Pb2HfNbO6 [I4mm] | OFR2 (remark: doubtful: it includes the strain energy of another functional's geometry) | energy per atom referenced to the P4/mmm structure 2.99 meV/atom
tetragonal Au2Ga2Sr [P4/nmm, No. 129], pressurized to 4 GPa | r²SCAN+SOC | volume 20.2 Å3/atom
tetragonal NiV [P4/mmm, No. 123] | TM | N(E) within ~0.2 eV of E_F 0.921 states/eV per atom | Fermi velocity averaged over the Fermi surface 3.631 10⁵ m/s
tetragonal CClN [P4/nmm, No. 129] | DFT (LDA) (remark: without LO-TO splitting) | ω_max(Γ) 2241 cm^-1; vs observed: CClN (Pmmn): highest zone-centre phonon = 2210 cm⁻¹ (polycrystal, 78 K, Raman)
monoclinic Au6SnTi [C2/m, No. 12], +0.75% (001) biaxial strain | DFT (r2SCAN) | longest Au bond length in the first coordination shell 3.118 Å | out-of-plane strain ε_⊥ for the (001) orientation -1.311 %
orthorhombic BeMg2SSe2 [Imm2, No. 44] | DFT (r2SCAN) (remark: doubtful) | reciprocal of the direction-averaged inverse hole effective mass 0.589 m₀
tetragonal Bi2GeLa [P4/mmm, No. 123] | DFT (r2SCAN) | calculated band gap E_g 0.00 eV
SnC [P63mc], -1.6% uniaxial strain along [11-20] | DFT (r2SCAN) | electron effective mass 0.10 m₀
monoclinic As4LaSc3Se4 [Pm, No. 6], +1.5% (010) biaxial strain | evGW0@r²SCAN | calculated minimum direct energy gap 1.012 eV
BaAuP [P-6m2], +1.5% uniaxial strain along [0001], other dimensions held | DFT (r2SCAN) | calculated band gap E_g 0.00 eV
rhombohedral Na2O6TeZr [R-3, No. 148] | DFT (PBEsol) | frequency of the lowest Γ-point optical mode (negative values denote imaginary frequencies) 77.89 cm^-1 | mean clamped-ion dielectric constant 4.141 | direction-averaged n(0) 2.035 | birefringence Δn (n_e − n_o) 0.009
monoclinic SnTe4Y2 [Cm, No. 8], pressurized to 1 GPa | DFT (PBEsol) | volume 32.4 Å3/atom
GaBiS [C2/m], +1% biaxial strain in the (100) plane | rev-vdW-DF2 | volume 27.3 Å3/atom
orthorhombic Cu2S4SnZn [Pmn21, No. 31] | M06-HF | calculated minimum direct energy gap 7.252 eV
trigonal Ag2In2MgSr [P-3m1, No. 164] | DFT (PBEsol) (remark: without LO-TO splitting) | ω_max(Γ) 188 cm^-1
trigonal C6N6PtRb2 [P-31m, No. 162] | AM05 (remark: doubtful: it includes the strain energy of another functional's geometry) | heat of formation 0.08 eV per atom
Ag2VPO6 [C2/m], +2% biaxial strain in the (100) plane, other dimensions held | DFT (r2SCAN) | strain-induced change in total energy 6.246 meV/atom | average of the two in-plane principal stresses (tension taken as positive) 4.455 GPa
Ga6AlBN4As4 [P1], +1.5% biaxial strain in the (001) plane | DFT (r2SCAN) | volume 15.9 Å3/atom
rhombohedral Fr4P2Zn [R-3m, No. 166] | DFT (r2SCAN) | Debye characteristic temperature from elastic data 101.6 K
YAgMo2O8 [P-3m1] | DFT (PBEsol) | heat of formation -2.12 eV per atom
orthorhombic Mg3NiO4 [Cmmm, No. 65] | r²SCAN+rVV10 | magnetic moment per atom 0.00 Bohr magnetons per atom
hexagonal Hf2NSc [P63/mmc, No. 194] | AM05 | N(E) within ~0.2 eV of E_F 1.023 states/eV per atom
trigonal CV2 [P-3m1, No. 164], -1.2% [0001] uniaxial strain | HISS | N(E) within ~0.2 eV of E_F 0.266 states/eV per atom | Fermi velocity averaged over the Fermi surface 3.251 10⁵ m/s | strain-induced change in total energy 2.470 meV/atom | stress along the uniaxial loading direction (positive for tension) -6.539 GPa
tetragonal Fe2Nb3W [P4/mmm, No. 123], ferromagnetic | DFT (r2SCAN) | calculated band gap E_g 0.00 eV
tetragonal La2P3Pd2Pt2 [I-4m2, No. 119] | hybrid DFT (HSE06) | calculated band gap E_g 0.00 eV
triclinic C6H8I4Hg2N2 [P-1, No. 2] | r²SCAN+D4 (remark: doubtful) | reciprocal of the direction-averaged inverse hole effective mass 1.376 m₀
monoclinic Br3CF3Ge [C2/m, No. 12] | r²SCAN+D3(BJ)-ATM | electron effective mass 1.76 m₀
CaK2Se2 [P-3m1], -0.8% biaxial strain in the (10-10) plane | DFT (LDA) | strain-induced change in total energy 0.498 meV/atom | average of the two in-plane principal stresses (tension taken as positive) -0.344 GPa
In2CuMnS4 [Amm2] | hybrid DFT (HSE06) | magnetic moment per atom 0.53 Bohr magnetons per atom
CuCr5Se8 [F-43m], +2.4% biaxial strain in the (001) plane, other dimensions held | DFT (r2SCAN) | mean NN distance 2.492 Å | min. Cr–1NN distance 2.485 Å | longest Cr bond length in the first coordination shell 2.595 Å
Gd2BiO2 [I4/mmm], +2% biaxial strain in the (001) plane, other dimensions held | hybrid DFT (HSE06) | magnetic moment per atom 2.80 Bohr magnetons per atom
tetragonal AsBaMn [P4/nmm, No. 129], in the BaMnP lattice | MS2 | N(E) within ~0.2 eV of E_F 0.541 states/eV per atom | spin polarisation near the Fermi level -34.84 % | largest on-site spin moment 2.059 μ_B